Compound, Space group, System, Functional, Result, lab value
orthorhombic IrF6, -, -, r²SCAN+rVV10, electron DOS mass m_de 24 m₀; 300 K effective density of conduction-band states N_C 3e+21 per cm³; splitting between the lowest CB and the next like-spin CB 0.00 eV; hole mass 29 m₀; hole DOS effective mass 16 m₀; effective valence band density of states (300 K) 1.7e+21 per cm³, -
Y2CrPt3Ge4, P-4m2, -, r2SCAN meta-GGA, mean atomic volume 18.3 Å³ per atom, -
Y3GeC, Cmcm, -, r2SCAN meta-GGA, net magnetization 0.25 μ_B/atom, -
SrZrAs2, R-3m, -, r²SCAN+rVV10, interband imaginary permittivity ε″ at 3 eV 5.9; interband imaginary permittivity ε″ at 5 eV 10, -
NiV2(NH3)2O6, Pnma, -, r²SCAN+U, V_zz(Ni) -9.05 ×10²¹ V/m²; (V_xx − V_yy)/V_zz at the Ni site 0.01; Ni quadrupolar coupling constant C_Q (absolute value) 35.5 MHz; highest Ni NQR frequency 17.7 MHz; V_zz(V) 4.71 ×10²¹ V/m²; (V_xx − V_yy)/V_zz at the V site 0.93, -
Sr3MnBr8, C222, -, r²SCAN+U+rVV10, depth of the other spin channel's band edge below the valence band maximum 0.51 eV; conduction band edge splitting ΔE_c between spin channels 0.07 eV, -
KICl4, I4/mcm, -, r²SCAN+rVV10, mean atomic volume 30.7 Å³ per atom, KICl4 (P21/c): volume 32.35 Å³/atom (diffraction)
CaIrN, P42/mmc, 193Ir Mössbauer spectrum, r2SCAN meta-GGA, Ir IS vs. Ir metal 1.68 mm/s, -